First-principles data

PbVO2(SeO3)F [Pbca] by revPBE+D3 -> formation energy per atom -1.61 eV per atom
CsCl-type zirconium cobalt by vdW-DF2 -> formation energy per atom -0.37 eV per atom; vs measured: formation enthalpy = -71.6 kJ/mol (298 K, direct synthesis calorimetry)
delafossite silver indium oxide by HSE06 hybrid DFT -> formation energy per atom -1.08 eV per atom
cubic trivanadium silicide by BEEF-vdW -> formation energy per atom -0.46 eV per atom; vs measured: formation enthalpy = -37 kcal/mol (A15, 298 K)
EuO [Fm-3m] by vdW-DF3-opt2 -> formation energy per atom -3.05 eV per atom; vs measured: formation enthalpy = -607.92 kJ/mol, or -3.1503 eV/atom (298 K)
OsSe2 [Pa-3] by MACE-MPA-0 (a learned potential that was trained on PBE), at its own relaxed structure and not DFT's -> formation energy per atom -0.20 eV per atom; vs measured: formation enthalpy = -120.1 kJ/mol (cubic, 298 K)
Heusler Ni2VGa by RPBE -> formation energy per atom -0.27 eV per atom
Rb2CuVS4 [Fddd] by MS2 -> formation energy per atom -1.09 eV per atom
ErSi2 [P6/mmm] by HSE06+D3 -> formation energy per atom -0.61 eV per atom
NaBO2 [R-3c] by B3LYP -> formation energy per atom -2.49 eV per atom; vs measured: formation enthalpy = -977 kJ/mol (298 K)
CaTa4O11 [P6322] by r2SCAN+rVV10 -> formation energy per atom -3.25 eV per atom
disodium metasilicate (Na2SiO3) [Cmc21] by HSE06+D3 -> formation energy per atom -2.52 eV per atom; vs measured: formation enthalpy = -1518.8 kJ/mol, or -2.6236 eV/atom (298 K)
alpha-PdSn2 by PET-OMATPES (a learned potential that was trained on r2SCAN), at its own relaxed structure and not DFT's -> formation energy per atom -0.32 eV per atom; vs measured: formation enthalpy = -150 kJ/mol (at 300 K, by direct drop calorimetry)
Heusler Pd2ZrIn by rVV10 -> formation energy per atom -0.66 eV per atom
B2 cobalt monoaluminide [Pm-3m] by HSEsol -> formation energy per atom -0.53 eV per atom; vs measured: formation enthalpy = -108 kJ/mol (give or take 0.03, by calorimetry, though another measurement gave -0.694 eV)
CsCl-type ErAu by DFT (PBEsol) -> formation energy per atom -0.90 eV per atom
AlB2-type yttrium diboride [P6/mmm] by r2SCAN meta-GGA -> formation energy per atom -0.63 eV per atom
monoclinic lead(II) chromate by RPBE (remark: it relaxed far from the starting structure) -> formation energy per atom -1.60 eV per atom; vs measured: formation enthalpy = -1.608 eV/atom (298.15 K)
Ba3V4O13 [C2/c] by PBE+U (remark: it relaxed far from the starting structure) -> formation energy per atom -2.85 eV per atom
rock-salt europium monotelluride by HSEsol -> formation energy per atom -1.95 eV per atom; vs measured: formation enthalpy = -389.9 kJ/mol (rock-salt, 298 K)
β-silver monoiodide by DFT (PBEsol) -> formation energy per atom -0.19 eV per atom; vs measured: formation enthalpy = -14.91 kcal/mol (iodargyrite, 298 K)
calcite-type nickelous carbonate by DFT (PBEsol) -> formation energy per atom -1.16 eV per atom; vs measured: formation enthalpy = -680 kJ/mol, or -1.41 eV/atom (298 K)
cerium(III) vanadate (CeVO4) [I41/amd] by r2SCAN+D3 -> formation energy per atom -3.24 eV per atom
cubic silicon diphosphide by PBE0 -> formation energy per atom -0.14 eV per atom
K3NaSn3Se8 [P4/nbm] by r2SCAN meta-GGA -> formation energy per atom -0.93 eV per atom
Tl2TeBr6 [P4/mnc] by revPBE (remark: it relaxed far from the starting structure) -> formation energy per atom -0.64 eV per atom
Th3N4 [R-3m] by PET-OMATPES (a learned potential that was trained on r2SCAN), at its own relaxed structure and not DFT's -> formation energy per atom -1.85 eV per atom; vs measured: formation enthalpy = -1290 kJ/mol (298 K)
SiS2-type beryllium dibromide by BEEF-vdW -> formation energy per atom -1.03 eV per atom; vs measured: formation enthalpy = -356 kJ/mol (298 K)
cubic lanthanum dihydride by r2SCAN+D4 -> formation energy per atom -0.80 eV per atom; vs measured: formation enthalpy = -208 kJ/mol, or -0.719 eV per atom (roughly)
zinc-blende BeS [F-43m] by r2SCAN+D4 -> formation energy per atom -1.25 eV per atom; vs measured: formation enthalpy = -56 kcal/mol (zincblende, 298.15 K, solution calorimetry)
alpha-manganese(II) molybdate [C2/m] by PET-OMATPES (a learned potential that was trained on r2SCAN), at its own relaxed structure and not DFT's -> formation energy per atom -2.15 eV per atom; vs measured: formation enthalpy = -284.8 kcal/mol (298 K, solution calorimetry)
auric chloride (AuCl3) [P21/c] by r2SCAN+rVV10 -> formation energy per atom -0.46 eV per atom; vs measured: formation enthalpy = -118.4 kJ/mol (298 K)